At the GW (G0W0@r2SCAN) level, zinc-blende BeTe (start: r²SCAN) shows a computed energy gap of 3.3 eV. In the lab, it shows a band gap of 2.8 eV (indirect). According to AMSET in r2SCAN, MgZn₂O₃ (Imm2) has a μn(300 K) of 204 cm2/V·s and a μp(300 K) of 12 cm2/V·s. At the DFT (r2SCAN) level, NaMoO₃ (Pm3̄m) shows a cell volume per atom of 12 Å³/atom. According to DFT (r2SCAN), EuH₂ (Pnma) has a magnetic moment per atom of 2.3 Bohr magnetons per atom. At the DFT (r2SCAN) level, cubic CsGeCl3 (Pm-3m) shows a ΔEf of -1.5 eV per atom. At the DFT (r2SCAN) level, RbNbO₃ (R3m) shows a cell volume per atom of 14 Å³/atom. When RbNbO3 (P-1) is measured, the volume is 17.27 Å³/atom (diffraction). According to RPA, wurtzite ZnO (P63mc) has an energy of the magnesium compound's zinc blende above its rock salt by the RPA of 306 meV per formula unit and an energy of the host's rock salt above its zinc blende by the RPA of 158 meV per formula unit. According to DFT (r2SCAN), tetragonal KNbO₃ has a cubic lattice parameter a (r2SCAN) of 3.996 Å, an ω of the softest polar phonon (r²SCAN) of -214 cm⁻¹, negative if imaginary, a r2SCAN stabilisation energy of the most favourable polar distortion of 43.6 meV per formula unit, a spontaneous polarisation at the polar minimum from r²SCAN of 50.8 μC/cm2 and a polar-mode effective charge (r2SCAN) of 11.86 e.